gold tin bismuth antimonide Au6Sn2Bi3Sb (Amm2, #38)
functional: vdW-DF2
calculated band-gap energy: 0.00 eV

MnTiF6 (P-1)
functional: BLYP
calculated band-gap energy: 1.23 eV

TiNb3S4Se4 (P3m1, #156)
functional: HSE06+D3(BJ)
calculated band-gap energy: 0.00 eV

Pt3Fe4 intermetallic (R3, #146)
functional: r2SCAN+rVV10
calculated band-gap energy: 0.00 eV

zirconium platinum germanide ZrPtGe2 (P4/nmm, #129)
functional: HSE
calculated band-gap energy: 0.00 eV

Zr3TiC2Sn2 (P3m1, #156), +3.6% strain along [11-20], no Poisson relaxation
functional: GGA-PBEsol
calculated band-gap energy: 0.00 eV

Sc3AsSeS (Imm2, #44), ε_biax = -0.5% in the (001) plane
functional: r²SCAN
calculated band-gap energy: 0.00 eV

lanthanum silver sulfide La5AgS8 (I-4, #82), ε_biax = -0.8% in the (100) plane
functional: vdW-DF-C09
calculated band-gap energy: 1.49 eV

TiWCSi (R3m, #160), ε_biax = +1.2% in the (0001) plane
functional: PBEsol+DMFT
calculated band-gap energy: 0.00 eV

Mg3Zn3Se5Te (P3m1, #156)
functional: r²SCAN
calculated band-gap energy: 1.43 eV

GeF4 (C2/c, #15), ε_biax = +1% in the (010) plane
functional: vdW-DF-cx
calculated band-gap energy: 5.13 eV

manganese niobium gallium carbide MnNbGaC (P-6m2, #187)
functional: HSEsol
calculated band-gap energy: 0.00 eV

Cd8SeTe7 (Pmm2), on the lattice of Hg8SeTe7
functional: HISS
calculated band-gap energy: 1.78 eV

TiPdAu6 intermetallic (C2/m, #12), uniaxial strain ε = -1% along [100]
functional: r²SCAN
calculated band-gap energy: 0.00 eV

W2Mo2S2Te5Se (Cm, #8), ε_biax = -1.5% in the (001) plane
functional: rMS-RPBEl
calculated band-gap energy: 0.92 eV

Rb2TeCl4Br2 (I4/mmm, #139), +1.6% strain along [110], no Poisson relaxation
functional: r²SCAN
calculated band-gap energy: 2.40 eV

MgIrLi2 (I4/mmm)
functional: DFT-LDA
calculated band-gap energy: 0.00 eV

AgCrP2S6 (P2/c, #13), uniaxial strain ε = -1.2% along [001]
functional: HSE
remark: not the ground state; doubtful: the step to a band edge, which was taken from another method's bands, may not hold here
calculated band-gap energy: 2.16 eV
experiment: unstrained AgCrP2S6 (P2/c): optical gap 1.32 eV (300 K, absorption onset from transmission and reflection)

silver copper fluoride Ag3Cu2F7 (I4/mmm, #139), 16 GPa
functional: HSE
calculated band-gap energy: 0.00 eV

Zr2Sn2S5Se3 (P3m1), at 4 GPa
functional: TPSSh
calculated band-gap energy: 0.95 eV

In4NP3 (P3m1, #156)
functional: M06-SX
calculated band-gap energy: 0.00 eV

PtAgCu2Al6 intermetallic (P3m1, #156)
functional: HSE03+SOC
calculated band-gap energy: 0.00 eV

hafnium zirconium titanium oxide Hf2ZrTiO8 (C2/m, #12)
functional: GGA-PBEsol
calculated band-gap energy: 2.51 eV

ScGe2SbTe5 (P3m1, #156), ε_biax = -1% in the (0001) plane
functional: evGW0@PBEsol
calculated band-gap energy: 0.63 eV